Compound & Symmetry & System & experiment & Theory & Remark & Result \\
\hline
Hf3TaRu4 & Im-3m & (110) surface & - & r²SCAN & - & surface energy σ 2.30 J/m2 \\
(100)-oriented OsSi₂P₄ surface & Cc & - & - & r²SCAN & may be polar & surface energy σ 1.56 J/m2 \\
CsTaWO₅F₂ & Cm & - & - & HSE06 & - & calculated band gap E_g 4.06 eV \\
Ca3WO6 & P21/c & - & band gap = 3.6 eV (powder, diffuse reflectance) & DD-RSH-CAM with spin-orbit coupling & - & calculated band gap E_g 5.98 eV \\